compound  symmetry  system  measured  functional  remark  result
Fe₂CoNi₂  I4/mmm  -  -  DFT (r2SCAN)  -  N(E) within ~0.2 eV of EF 0.772 states/eV per atom; spin polarization near EF -64.00 %; largest local magnetic moment (spin contribution) 2.838 μB
Ta₂O₅(010)  Cmmm  slab thickness = 13.1 Å  -  PBE0@PBE  -  IP 7.24 eV
ordered Ga₀.₅Al₀.₅Sb(112̄0)  R3m  slab thickness = 8.7 Å  -  AM05  -  computed electronic band gap 0.64 eV
SnSiC2  R3m  (11-20) surface, 6.7 Å film  -  DFT (PBE)  -  ⟨dNN⟩ 1.913 Å; slab thickness between the outermost nuclei 5.469 Å; closest atom–atom distance 1.818 Å
trigonal Te  P3121  (0001) surface, 9.9 Å film  Te (P3121): work function 4.73 eV (approximate, photoelectric threshold)  DFT (PBE)  -  work function φ 4.49 eV
HfPtS2Se2  Pm  sheet, 2 layers  -  r2SCAN+D3(BJ)  -  ⟨dNN⟩ 2.471 Å; vertical distance between the top and bottom atoms 9.197 Å; average interlayer spacing 6.003 Å
ordered InP₀.₅Sb₀.₅(112̄0)  R3m  slab thickness = 6.6 Å  -  PBE+D3(BJ)  -  IP 4.82 eV
Ti₁₂BCSi₄  P6̄2m  -  -  LAK  -  N(E) within ~0.4 eV of EF 0.493 states/eV per atom
hexagonal TiB₂  -  neutral point defect Va_B, 24-site supercell, μ_Ti at the Ti-rich limit  -  DFT (PBE)  -  energy of formation 1.96 eV
ordered Ga₀.₇₅Al₀.₂₅As(010)  Cm  slab thickness = 9.9 Å  -  PBEsol+D3(BJ)  doubtful: it includes the strain energy of another functional's geometry  γ_surf 0.92 J/m²
Sn₂S₂SeTe  P3m1  point defect Bi_Sn (next to 3 Se and 3 Te), (0001) biaxial strain ε∥ = -0.75% (ordered-cell indexing), 25% Bi  -  PBE+D3(BJ)  -  N(E) within ~0.4 eV of EF 0.308 states/eV per atom
Ga5AlN6  Cm  neutral N vacancy (site 6 of 6), 24-atom cell  -  DFT (PBEsol)  doubtful  total spin moment per cell 0.286 μB; largest local magnetic moment (spin contribution) 0.039 μB
ordered Mg₀.₂₅Zn₀.₇₅O  P3m1  -  Mg0.25Zn0.75O (alloy, wurtzite, P63mc): band gap 3.8 eV (film, 300 K, optical absorption)  PW91  -  computed widest band gap in the vicinity of the Fermi level 1.312 eV; computed energy gap between occupied and unoccupied states 1.312 eV
Ni₂AuAg(010)  C2/m  slab thickness = 5.5 Å  -  DFT (LDA)  -  work function φ 4.70 eV
chalcopyrite CaGeN₂(110)  -  slab thickness = 7.7 Å  -  HSE06@PBE  -  computed electronic band gap 3.15 eV
ThRhAl(101̄0)  P6̄2m  slab thickness = 18.4 Å  -  DFT (LDA)  -  computed electronic band gap 0.00 eV
Sb₄AsTe₄Br  -  neutral point defect Va_Te (site 2 of 4) in a sheet, 20-atom host supercell  -  DFT (PBE)  doubtful  EA 4.96 eV
LiPd2Sn  Fm-3m  -  -  DFT (PBEsol)  -  N(E) within ~0.4 eV of EF 0.403 states/eV per atom
AgTaS3  Cmcm  P substituting for S (4-fold site), 8.33% P  -  DFT (r2SCAN)  -  N(E) within ~0.4 eV of EF 0.171 states/eV per atom
LiCuAl10O16  P2/m  -  -  MACE-MPA-0 (machine-learned potential)  -  heat of formation -2.92 eV per atom
FeCr2O4  Fd-3m  neutral Li interstitial, 28-atom cell  -  HSE03  -  total spin moment per cell 9 μB; largest local magnetic moment (spin contribution) 3.141 μB
PtCuAl₄  P4/mmm  point defect Cd_Cu, 1 in every 4 substituted  -  DFT (PBEsol)  -  cell length a 4.168 Å; cell parameter along the c axis 5.856 Å; mean dopant-site bond length (CN = 8) 2.703 Å; volumetric strain based on volume per atom 3.129 %
In₂GaP₃(100)  I4̄m2  slab thickness = 8.1 Å  -  DFT (PBE)  doubtful: it includes the strain energy of another functional's geometry  γ_surf 0.65 J/m²
Al₃Ni₂  R3̄m  -  -  AM05  -  atomic volume 12.9 A^3/atom
bcc Fe(111)  Im3̄m  slab thickness = 7.2 Å  Fe (Im-3m): mean surface energy 1.95 J/m² (in ultra high vacuum or helium)  EAM (force field)  -  γ_surf 1.86 J/m²
Sc₃InAlN₅  R3m  -  -  MACE-MPA-0+D3(BJ) (machine-learned potential)  -  Voigt–Reuss–Hill shear modulus 135.4 GPa; isotropic Young's modulus in the Voigt–Reuss–Hill (VRH) scheme 335.4 GPa; C11 415.8 GPa; C12 133.6 GPa; C13 103.7 GPa; C33 412.7 GPa
AlB₇N₈  Cm  -  -  DFT (PBE)  -  computed widest band gap in the vicinity of the Fermi level 3.597 eV; computed energy gap between occupied and unoccupied states 3.597 eV
D022 NbAl₃  -  -  NbAl3 (tI8 (Al3Ti type), I4/mmm): band gap 0 eV (a metal, no gap)  AM05  -  computed electronic band gap 0.00 eV
KMnBi  P4/nmm  -  -  optB88-vdW  -  computed widest band gap in the vicinity of the Fermi level 0.694 eV; computed energy gap between occupied and unoccupied states 0.694 eV
ScSi₂TaO₈  I4̄m2  point defect Sb_Si (site 1 of 2), 1 in every 6 substituted  -  DFT (PBEsol)  doubtful  total spin moment per cell 0.110 μB; largest local magnetic moment (spin contribution) 0.024 μB
cuprite (Cu₂O)  -  neutral point defect Hᵢ, 24-atom host supercell  -  DFT (r2SCAN)  -  total spin moment per cell 0.969 μB; largest local magnetic moment (spin contribution) 0.233 μB
hawleyite (CdS)  -  (110) slab, slab thickness = 10.3 Å  CdS (phase not stated): ionisation energy 6.7 eV (single crystal, (110) face, 1x1 surface)  DFT (PBEsol)  -  IP 5.95 eV